Computed values

1. CrB-type PtHf: GGA-PBEsol cell volume per atom 18.3 Å³ per atom [observed: PtHf (Pm-3m): volume = 16.85 Å³/atom (diffraction)]